{"formula": "Au6LiAg", "sg": "#65", "xc": "vdW-DF-cx", "average volume per atom [Å^3/atom]": 17.0}
{"formula": "Cu2HgGeTe2SSe", "sg": "#8", "xc": "r2SCAN+SOC", "average volume per atom [Å^3/atom]": 25.0}
{"formula": "Ca3MgRh4N4", "sg": "#139", "xc": "DFT-r2SCAN", "average volume per atom [Å^3/atom]": 15.1}
{"formula": "GaAlSb2", "sg": "#156", "xc": "DFT-PBEsol", "average volume per atom [Å^3/atom]": 29.0}
{"formula": "CdHg3Se3Te", "sg": "#160", "xc": "DFT-PBEsol", "average volume per atom [Å^3/atom]": 30.1}
{"formula": "BTe", "sg": "#166", "xc": "r2SCAN+D3(BJ)", "average volume per atom [Å^3/atom]": 20.7}
{"formula": "Hf2S", "sg": "#164", "xc": "PET-MAD-S 1.6 (machine-learned potential)", "average volume per atom [Å^3/atom]": 19.3}
{"formula": "2H-NbSe2", "xc": "GFN1-xTB (tight binding)", "average volume per atom [Å^3/atom]": 17.7, "lab value": "volume 21.44 Å³/atom (diffraction)"}
{"formula": "V2MoO8", "sg": "#35", "case": "+2% biaxial strain in the (001) plane", "xc": "DFT-r2SCAN", "average volume per atom [Å^3/atom]": 13.3, "lab value": "unstrained V2MoO8 (Cmm2): volume 13.18 Å³/atom (diffraction)"}
{"formula": "V5Pt3", "sg": "#115", "xc": "r2SCAN-L", "average volume per atom [Å^3/atom]": 14.2}
{"formula": "WTi5C4Si2", "sg": "#156", "xc": "DFT-r2SCAN", "average volume per atom [Å^3/atom]": 11.9}
{"formula": "HfZrTa2Ge2", "sg": "#107", "case": "+1% uniaxial strain along [110]", "xc": "DFT-PBEsol", "average volume per atom [Å^3/atom]": 18.2}
{"formula": "Hg4SSe2Te", "sg": "R3m", "xc": "DFT (LDA)", "average volume per atom [Å^3/atom]": 27.6}
{"formula": "HgZn3Te4", "sg": "#38", "xc": "PET-OMAD-S (machine-learned potential)", "average volume per atom [Å^3/atom]": 29.6}
{"formula": "P", "sg": "#38", "case": "-2% biaxial strain in the (001) plane", "xc": "r2SCAN+D3(BJ)", "average volume per atom [Å^3/atom]": 20.5, "lab value": "unstrained P (Cmce): volume 19.03 Å³/atom (293 K, diffraction)"}
{"formula": "Na2Li2TiO4", "sg": "C2/m", "xc": "DFT-r2SCAN", "average volume per atom [Å^3/atom]": 10.9}